DFT results

crystal & space group & system & method & remark & result & observed \\
\hline
ordered MoSi₀.₅Ge₀.₅ & P2/m & - & WC & - & mean density of states in a window of roughly ±0.2 eV centred on EF 0.826 states/eV per atom; average electron speed at the Fermi level 5.271 10⁵ m/s & - \\
ordered In₀.₂Al₀.₈N & R3̄m & (0001) in-plane biaxial strain of +0.8% & DFT-PBEsol & - & strain-induced change in total energy 2.274 meV atom⁻¹; average in-plane stress (tensile positive) 4.851 GPa & - \\
Cd₂Se₂Te₃Zn₃ & R3m & - & DFT-r2SCAN & - & mh* (harmonic average over directions) 0.298 mₑ & - \\
CdPb5Se6 & C2/m & - & MACE-MPA-0 (machine-learned potential) & - & heat of formation -0.55 eV atom⁻¹ & - \\
Ag₂GeHgS₄ & I4̄2m & - & DFT-r2SCAN & - & mh* (harmonic average over directions) 0.274 mₑ; highest Γ-point phonon frequency of the simulation cell 370.8 cm⁻¹ & - \\
O₄SiTi & I4̄ & (001) in-plane biaxial strain of +3% & QSGW & - & computed bandgap energy 8.80 eV & - \\
Hf₄InRh & P4/mmm & +2.4% biaxial strain in (001), no Poisson relaxation & DFT-PBEsol & - & frequency of the lowest Γ-point optical mode (negative values denote imaginary frequencies) 50.19 cm⁻¹ & - \\
Se₂Ta & R3̄m & (0001) in-plane biaxial strain of +2% & HSE06+D3(BJ) & - & mean density of states in a window of roughly ±0.2 eV centred on EF 0.455 states/eV per atom; average electron speed at the Fermi level 5.987 10⁵ m/s; strain-induced change in total energy 8.676 meV atom⁻¹; average in-plane stress (tensile positive) 3.367 GPa & - \\
BaTeI & Immm & - & PET-MAD-S 1.6 (machine-learned potential) & - & atomic volume 44.5 Å3/atom & - \\
ε-FeSi & P2₁3 & (001) in-plane biaxial strain of +2% & mBJ & - & computed smallest direct gap 0.361 eV & unstrained FeSi (cubic FeSi (B20), P213): smallest direct gap = 0.07 eV (single crystal, 7 K, spectroscopic ellipsometry) \\
B2 MnPd & - & +3.6% [110]/[001] shear strain & rVV10 & not the ground state & mean density of states in a window of roughly ±0.2 eV centred on EF 0.604 states/eV per atom; spin polarization P close to the Fermi level -55.19 %; highest spin moment of any atom 3.891 μ_B; strain-induced change in total energy 4.974 meV atom⁻¹; stress in shear 2.818 GPa & unstrained MnPd (P4/mmm): ordered moment = 4.4 μB (for Mn, neutron diffraction) \\
BeCd₂Se₄Zn & P4̄2m & - & MN15-L & - & CBM effective mass 0.16 mₑ & - \\
Ir₂ZnZr & I4/mmm & - & N12 & - & computed bandgap energy 0.00 eV & - \\
Pt3Al & Pm-3m & -2.25% uniaxial strain along [111], other dimensions held & LDA (VWN)+SOC & - & mean density of states in a window of roughly ±0.2 eV centred on EF 0.625 states/eV per atom; average electron speed at the Fermi level 3.615 10⁵ m/s & - \\
Ge₂InSb & I4̄2d & - & optB88-vdW & doubtful: it includes the strain energy of another functional's geometry & heat of formation 0.10 eV atom⁻¹ & - \\
Ta₄Zr & P1̄ & - & BEEF-vdW & - & atomic volume 19.3 Å3/atom & - \\